Computed values

As measured, Rb2SnO2 (P212121) has a volume of 24.10 Å³/atom (diffraction). Within DFT-r2SCAN, Rb$_2$SnO$_2$ [P2$_1$2$_1$2$_1$, No. 19] is found to have an average volume per atom of 24.7 A^3/atom.
Within DFT-r2SCAN, Li$_2$Ca$_3$ [I4/mmm, No. 139] is found to have an average volume per atom of 34.8 A^3/atom.
La2CuInS5 [Cmc21] was studied in DFT-PBE, where its average volume per atom equals 21.7 A^3/atom.
Within DFT-PBE, Th$_2$AsI$_2$ [R$\bar{3}$m, No. 166] is found to have an average volume per atom of 37.2 A^3/atom.
Cs$_2$BiCl$_6$ [I4/mmm, No. 139] was studied in r²SCAN+rVV10, where its average volume per atom equals 31.2 A^3/atom.
Within r²SCAN+U, MgAlCrO4 [Imma] is found to have an average volume per atom of 9.9 A^3/atom.
Mn$_6$Pt$_9$Ga$_4$ [C2/m, No. 12] was studied in DFT-r2SCAN, where its average volume per atom equals 15.2 A^3/atom.
Within DFT-r2SCAN, BaNb$_5$O$_8$ [P4/m, No. 83] is found to have an average volume per atom of 12.9 A^3/atom.
Cs2LiLuCl6 [Fm-3m] was studied in r²SCAN+rVV10, where its average volume per atom equals 27.4 A^3/atom.
In experiments on SrTa2O6 (Pnma), the volume is 13.12 Å³/atom (diffraction). SrTa2O6 [Pbcn] was studied in DFT-HSE06, where its average volume per atom equals 13.5 A^3/atom.
ZnCo$_2$Se$_4$ [P$\bar{3}$m1, No. 164] was studied in DFT-r2SCAN, where its average volume per atom equals 20.1 A^3/atom.
Within DFT-PBE, Ni$_2$Ga$_3$Sb$_2$ [R$\bar{3}$m, No. 166] is found to have an average volume per atom of 20.5 A^3/atom.
Rb$_3$LiSn$_4$ [P2$_1$, No. 4] was studied in DFT-r2SCAN, where its average volume per atom equals 42.0 A^3/atom.
Within r²SCAN+U, NaBe$_2$CrO$_4$ [R$\bar{3}$m, No. 166] is found to have an average volume per atom of 8.6 A^3/atom.
Within r²SCAN+rVV10, KPt$_2$Be [R$\bar{3}$m, No. 166] is found to have an average volume per atom of 23.2 A^3/atom.
When Pb2MgWO6 (Pnma) is measured, the volume is 12.88 Å³/atom (diffraction). Within DFT-r2SCAN, cubic lead magnesium tungstate is found to have an average volume per atom of 12.7 A^3/atom.
Within DFT-r2SCAN, Ca$_3$Mn$_2$N$_2$F$_4$ [Immm, No. 71] is found to have an average volume per atom of 13.6 A^3/atom.
ThNi8BeSi4 [I4/mcm] was studied in DFT-r2SCAN, where its average volume per atom equals 12.0 A^3/atom.
KVTcO$_5$ [P2$_1$/m, No. 11] was studied in r²SCAN+U, where its average volume per atom equals 14.2 A^3/atom.
Within DFT-r2SCAN, RhSn4 [P4/mmm] is found to have an average volume per atom of 24.1 A^3/atom.
Within DFT-PBE, Cs$_3$Au$_3$Sb$_2$ [R$\bar{3}$m, No. 166] is found to have an average volume per atom of 39.3 A^3/atom.
ScCoC$_2$ [P4/nmm, No. 129] was studied in DFT-PBE, where its average volume per atom equals 10.2 A^3/atom.
Within DFT-r2SCAN, TlAl(SO4)2 [P-3m1] is found to have an average volume per atom of 14.4 A^3/atom.
Within DFT-r2SCAN, SnGe$_2$O$_6$ [P4$_2$/mnm, No. 136] is found to have an average volume per atom of 10.2 A^3/atom.